According to r²SCAN, TlRa2TaO6 in Fm-3m has a volume of 15.4 Å³/atom.

According to r2SCANh, LiBaIn2Cl5 in P-42m has a volume of 33.2 Å³/atom.

According to r2SCAN+rVV10, WSBr$_{4}$ in I4 has a volume of 30.4 Å³/atom. When WSBr4 (P21/c) is measured, the volume is 29.21 Å³/atom (diffraction).

According to r²SCAN, RuRhGaGe$_{2}$ in Pcca has a volume of 15.2 Å³/atom.

According to HSE, Na$_{2}$LiSb in F$\bar{4}$3m has a volume of 22.9 Å³/atom.

At the r²SCAN level, Sc$_{5}$Pt$_{2}$In$_{4}$ in Pbam shows a volume of 20.8 Å³/atom.

According to r2SCAN+rVV10, SnS$_{4}$ in P1 has a volume of 25.4 Å³/atom.

At the r2SCAN+rVV10 level, TaWC$_{2}$ in P6$_{3}$/mmc shows a volume of 10.9 Å³/atom.

According to r2SCAN+U, spinel CdCr$_{2}$O$_{4}$ has a volume of 11.5 Å³/atom. When it is measured, the volume is 11.34 Å³/atom (diffraction).

At the r2SCAN+U level, Li2V(PO4)F2 in C2 shows a volume of 9.8 Å³/atom.

According to r2SCAN+rVV10, Th$_{2}$SnS$_{5}$ in Pbam has a volume of 23.0 Å³/atom.

According to r²SCAN, K$_{2}$Ag$_{2}$SnSe$_{4}$ in Ibam has a volume of 28.5 Å³/atom. Experimentally, K2Ag2SnSe4 (P2/c) has a volume of 27.74 Å³/atom (diffraction).

At the r²SCAN level, KZnGe in P6$_{3}$/mmc shows a volume of 27.6 Å³/atom.

According to r2SCAN+rVV10, KTl$_{3}$Cl$_{4}$ in Im$\bar{3}$m has a volume of 27.0 Å³/atom.

At the r2SCANh level, KMgAs in P4/nmm shows a volume of 26.7 Å³/atom.

At the r²SCAN level, GdRh5H4 in Cccm shows a volume of 11.2 Å³/atom.

At the r²SCAN level, Na$_{4}$Au$_{3}$ in P6/mmm shows a volume of 21.7 Å³/atom.

According to r2SCAN+U, Al$_{2}$VO$_{4}$ in Cmmm has a volume of 9.2 Å³/atom.

At the r²SCAN level, BaMg$_{2}$(PO$_{4}$)$_{2}$ in P$\bar{3}$ shows a volume of 15.3 Å³/atom.

At the GGA-PBE level, ThCr2Si2 in I4/mmm shows a volume of 17.4 Å³/atom.

At the r²SCAN level, Mn$_{4}$PbSb$_{3}$ in Cmcm shows a volume of 22.1 Å³/atom.

According to r2SCAN+U, LuUCl$_{8}$ in I$\bar{4}$ has a volume of 24.6 Å³/atom.

At the r2SCAN+rVV10 level, NbVO$_{4}$ in I$\bar{4}$ shows a volume of 11.0 Å³/atom.

At the HSE level, Li₂US₃ in C2/m shows a volume of 20.1 Å³/atom.

According to r²SCAN, W2RuB in Cmcm has a volume of 12.7 Å³/atom.

At the r²SCAN level, Mn2Ni4InSn in P4/mmm shows a volume of 13.6 Å³/atom.

At the r²SCAN level, TaO(BO$_{3}$) in Pmn2$_{1}$ shows a volume of 10.2 Å³/atom. Measurements on TaO(BO3) (I41/amd) find a volume of 8.82 Å³/atom (diffraction).

At the r²SCAN level, Ta2VFe3 in P63/mmc shows a volume of 13.7 Å³/atom.

According to r²SCAN, MgIr2Zn in Fm-3m has a volume of 14.1 Å³/atom.

At the r2SCAN+rVV10 level, Ru$_{2}$Ge in Pnma shows a volume of 13.6 Å³/atom.

According to r2SCAN+U, CrSnF6 in I4/mmm has a volume of 16.7 Å³/atom.

At the r²SCAN level, Tl2Pt3S4 in Fmmm shows a volume of 23.2 Å³/atom.